DFT results

According to r2SCAN, Nb2WSi3C6 (space group P3m1) (+2% uniaxial strain along [1-100]) has an a of 3.229 Å, a cell length c of 16.32 Å, a ρ of 6.003 g/cm3, an average nearest-neighbor distance of 1.954 Å, a shortest Si–X distance (X in the first shell) of 1.904 Å and a d<sub>max</sub> from Si to its first coordination shell of 1.958 Å.
According to rVV10, NbMn<sub>2</sub>Te<sub>6</sub> (space group No. 12) has an a of 15.05 Å, a b of 3.774 Å, a cell length c of 8.963 Å, a ρ of 6.707 g/cm3, an average nearest-neighbor distance of 2.678 Å and an angle β between the conventional lattice vectors a and c of 109.6 °.
According to r2SCAN, Y<sub>6</sub>IrO<sub>12</sub> (space group No. 148) has an a of 9.763 Å, a cell length c of 9.331 Å, a ρ of 5.935 g/cm3 and an average nearest-neighbor distance of 2.102 Å.
According to rVV10, C<sub>18</sub>H<sub>10</sub>Cl<sub>2</sub>N<sub>2</sub>O<sub>4</sub> (space group No. 14) has an a of 12.13 Å, a cell length c of 17.44 Å, a ρ of 1.779 g/cm3, an average nearest-neighbor distance of 1.211 Å and an angle β between the conventional lattice vectors a and c of 114.2 °.
According to PBEsol, Sr4Ag3Sn (space group Pmm2) has an a of 4.449 Å, a b of 4.766 Å, a cell length c of 11.81 Å, a ρ of 5.258 g/cm3 and an average nearest-neighbor distance of 3.095 Å.
According to r2SCAN, SrMnNiGe<sub>2</sub> (space group No. 22) (I-4m2 order) has an a of 5.951 Å, a b of 5.952 Å, a cell length c of 10.61 Å, a ρ of 6.127 g/cm3 and an average nearest-neighbor distance of 2.619 Å.
At the HSE06 level, CuAgAl<sub>2</sub>S<sub>3</sub>Te (space group No. 1) (P1 order with 67% unlike pairs) shows an a of 5.652 Å, a b of 5.764 Å, a cell length c of 6.639 Å, a ρ of 4.234 g/cm3 and an average nearest-neighbor distance of 2.353 Å.
According to r2SCAN, La<sub>4</sub>AuAg<sub>2</sub>Ga (space group No. 166) has an a of 5.354 Å, a cell length c of 26.33 Å, a ρ of 7.910 g/cm3 and an average nearest-neighbor distance of 3.247 Å.
At the r2SCAN level, Ga<sub>4</sub>AlN<sub>2</sub>As<sub>3</sub> (space group No. 160) (+1% biaxial strain in the (0001) plane) shows an a of 3.708 Å, a cell length c of 45.31 Å, a ρ of 5.157 g/cm3, an average nearest-neighbor distance of 2.176 Å, a shortest N–X distance (X in the first shell) of 1.950 Å and a d<sub>max</sub> from N to its first coordination shell of 2.203 Å.
According to r2SCAN, Hf4BC3 (space group Pm-3m) (+0.8% uniaxial strain along [111]) has an a of 4.683 Å, a ρ of 12.30 g/cm3, an average nearest-neighbor distance of 2.341 Å, a shortest Hf–X distance (X in the first shell) of 2.341 Å, a d<sub>max</sub> from Hf to its first coordination shell of 2.341 Å and an average transverse strain of -0.176 %.
At the r2SCAN level, Cr4CP3 (space group C2) (at 12 GPa) shows an a of 7.983 Å, a b of 7.648 Å, a cell length c of 5.766 Å, a ρ of 6.324 g/cm3, an average nearest-neighbor distance of 2.115 Å and a shortest Cr–X distance (X in the first shell) of 2.013 Å.
At the r2SCAN level, Bi2SbS4 (space group Imma) (-2% uniaxial strain along [100]) shows an a of 7.758 Å, a b of 11.15 Å, a cell length c of 8.573 Å, a ρ of 5.981 g/cm3, an average nearest-neighbor distance of 2.806 Å and a shortest Bi–X distance (X in the first shell) of 2.791 Å.
In the lab, La2Fe2O3S2 (I4/mmm) shows a = 4.044, c = 17.879 Å (anti-Sr2MnO2Mn2Sb2 type, tetragonal, 300 K, powder X-ray diffraction). At the r2SCAN level, La<sub>2</sub>Fe<sub>2</sub>O<sub>3</sub>S<sub>2</sub> (space group No. 139) shows an a of 4.026 Å, a cell length c of 17.99 Å, a ρ of 5.715 g/cm3, an average nearest-neighbor distance of 2.302 Å, a shortest O–X distance (X in the first shell) of 2.013 Å and a d<sub>max</sub> from O to its first coordination shell of 2.366 Å.
According to PBEsol, VCu (space group P4/mmm) has an a of 2.450 Å, a cell length c of 4.012 Å, a ρ of 7.891 g/cm3 and an average nearest-neighbor distance of 2.450 Å.
According to r²SCAN+rVV10, NbSnPt<sub>2</sub>S<sub>8</sub> (space group No. 12) has an a of 22.82 Å, a b of 3.535 Å, a cell length c of 6.279 Å, a ρ of 5.841 g/cm3, an average nearest-neighbor distance of 2.440 Å and an angle β between the conventional lattice vectors a and c of 105.5 °.
According to r²SCAN+D3(BJ), W2SeTe3 (space group Pm) (+0.75% biaxial strain in the (001) plane) has an a of 6.304 Å, a b of 3.456 Å, a cell length c of 7.011 Å, a ρ of 9.018 g/cm3, an average nearest-neighbor distance of 2.655 Å and a shortest W–X distance (X in the first shell) of 2.518 Å.
At the r²SCAN+D3(BJ) level, ordered GeS<sub>0.5</sub>Se<sub>1.5</sub> (space group No. 8) shows an a of 11.03 Å, a b of 6.060 Å, a cell length c of 6.155 Å, a ρ of 4.021 g/cm3, an average nearest-neighbor distance of 2.302 Å and an angle β between the conventional lattice vectors a and c of 123.7 °.
According to r²SCAN+D3(BJ), GeCl<sub>2</sub>F<sub>2</sub> (space group No. 43) (remark: doubtful) has an a of 10.23 Å.
According to r²SCAN+rVV10, C<sub>7</sub>H<sub>10</sub>O<sub>5</sub> (space group No. 1) (remark: doubtful) has an a of 5.028 Å and a cell length c of 7.272 Å.
According to r2SCAN, ordered In<sub>0.5</sub>Ga<sub>0.5</sub>Sb<sub>0.5</sub>As<sub>0.5</sub> (space group No. 8) has an a of 14.37 Å, a b of 4.329 Å, a cell length c of 7.502 Å, a ρ of 5.509 g/cm3, an average nearest-neighbor distance of 2.574 Å and an angle β between the conventional lattice vectors a and c of 100.1 °.
According to PBEsol, Zr<sub>3</sub>SiP (space group No. 63) has an a of 3.698 Å, a b of 11.19 Å, a cell length c of 9.278 Å, a ρ of 5.759 g/cm3 and an average nearest-neighbor distance of 2.533 Å.
Experiment gives unstrained RhSn2 (CoGe2 type) a density of 9.39 g/cm³ (low-temperature form). At the r2SCAN level, RhSn<sub>2</sub> (space group No. 64) (-2% uniaxial strain along [100]) shows an a of 12.06 Å, a b of 6.361 Å, a cell length c of 6.358 Å, a ρ of 9.268 g/cm3, an average nearest-neighbor distance of 2.750 Å and a shortest Rh–X distance (X in the first shell) of 2.735 Å.
At the r2SCAN level, TiWMn (space group No. 107) shows an a of 2.998 Å, a cell length c of 9.409 Å, a ρ of 11.26 g/cm3, an average nearest-neighbor distance of 2.573 Å, a shortest Ti–X distance (X in the first shell) of 2.607 Å and a d<sub>max</sub> from Ti to its first coordination shell of 3.187 Å.
At the r2SCAN level, YPdGa (space group No. 189) (-0.8% biaxial strain in the (0001) plane) shows an a of 7.277 Å, a cell length c of 3.816 Å, a ρ of 7.546 g/cm3, an average nearest-neighbor distance of 2.763 Å, a shortest Y–X distance (X in the first shell) of 2.913 Å and a d<sub>max</sub> from Y to its first coordination shell of 3.228 Å.
At the r2SCAN level, Sr<sub>2</sub>TiBiO<sub>6</sub> (space group No. 148) shows an a of 5.843 Å, a cell length c of 13.98 Å, a ρ of 6.364 g/cm3 and an average nearest-neighbor distance of 2.104 Å.
According to PBE+U, KCu3V4O12 (space group R-3) has an a of 10.46 Å and a cell length c of 6.433 Å.
According to r2SCAN, Ti<sub>7</sub>C<sub>2</sub>N<sub>5</sub> (space group No. 12) (at 12 GPa) has an a of 9.871 Å, a b of 2.978 Å, a cell length c of 8.936 Å, a ρ of 5.454 g/cm3, an average nearest-neighbor distance of 2.091 Å and a shortest N–X distance (X in the first shell) of 2.086 Å.
As measured, Ti5Te4 (I4/m) has a = 10.16, c = 3.77 Å (Te4Ti5 type). According to PBEsol, Ti5Te4 (space group I4/m) has an a of 10.08 Å, a cell length c of 3.658 Å, a ρ of 6.694 g/cm3 and an average nearest-neighbor distance of 2.767 Å.
Experiment gives C18H16O4S2 (P21/c) a = 12.164, b = 8.759, c = 7.875 Å (single crystal, 293 K, single-crystal diffraction, on the paper's own axes). At the HSE06+D3 level, C<sub>18</sub>H<sub>16</sub>O<sub>4</sub>S<sub>2</sub> (space group No. 14) (at 4 GPa) shows an a of 11.38 Å, a b of 8.035 Å, a cell length c of 7.431 Å, a ρ of 1.790 g/cm3, an average nearest-neighbor distance of 1.213 Å and a shortest O–X distance (X in the first shell) of 1.346 Å.
According to PBEsol, Co<sub>5</sub>Cu (space group No. 10) (-1.5% biaxial strain in the (010) plane) has an a of 4.214 Å, a b of 2.481 Å, a cell length c of 5.930 Å, a ρ of 9.596 g/cm3, an average nearest-neighbor distance of 2.401 Å and a shortest Co–X distance (X in the first shell) of 2.381 Å.
At the r2SCAN level, In<sub>2</sub>SnTe (space group No. 122) shows an a of 6.606 Å, a cell length c of 13.40 Å, a ρ of 5.407 g/cm3 and an average nearest-neighbor distance of 2.837 Å.
At the r2SCAN level, TiCu<sub>6</sub>Al<sub>6</sub> (space group No. 71) shows an a of 4.968 Å, a b of 8.371 Å, a cell length c of 8.448 Å, a ρ of 5.586 g/cm3 and an average nearest-neighbor distance of 2.522 Å.